## rhombohedral tetraaluminium tricarbide (space group R-3m), -1.2% uniaxial strain along [11-20]
PET-OMAD-S (machine-learned potential) results
average lattice thermal conductivity at 300 K: 21.77 W m-1 K-1
300 K lattice thermal conductivity (LTC) transverse to the c axis: 23.44 W m-1 K-1
c-axis lattice thermal conductivity at 300 K: 18.44 W m-1 K-1
mean κ_lat of the monoisotopic crystal at T = 300 K: 21.82 W m-1 K-1

## InSbSeTe2 (space group C2/m), +1% uniaxial strain along [010]
MACE-MPA-0+D3(BJ) (machine-learned potential) results
mean atomic volume: 29.7 Å³ per atom

## Sc2CuIn (space group P4/mmm)
HSE results
mean atomic volume: 19.9 Å³ per atom

## LaLu3N2Se2F2 (space group Cm)
r²SCAN results
mean atomic volume: 18.9 Å³ per atom

## magnesium dihydride (space group Fm-3m)
GGA-PBEsol results
mean atomic volume: 8.8 Å³ per atom
observed: MgH2 (P42/mnm): volume = 10.27 Å³/atom (diffraction)

## AuCuIn2O4 (space group P-6m2), at 4 GPa
PBEsol+D3(BJ) results
mean atomic volume: 13.7 Å³ per atom

## PbB2SnO6 (space group R-3)
LDA results
calculated band gap E_g: 3.33 eV

## Sr4CdS5 (space group I4/mmm)
r²SCAN results
directional harmonic mean hole mass ⟨1/m_h*⟩⁻¹: 0.703 mₑ

## cadmium orthosilicate (space group C2/m)
GGA-PBEsol results
remark: doubtful
orientationally averaged electronic relative permittivity ε_r,∞: 5.303
direction-averaged n(0): 2.303

## Mg2CdZn2Se5 (space group R3m), +1.5% biaxial strain in the (0001) plane
GGA-PBEsol results
mean atomic volume: 25.4 Å³ per atom

## Ba2ScO3F (space group P4/nmm)
r²SCAN results
remark: without LO-TO splitting
maximum zone-center phonon frequency (no LO-TO splitting): 596 cm^-1

## LiFe2SiP (space group I4mm)
vdW-DF2 results
mean atomic volume: 14.1 Å³ per atom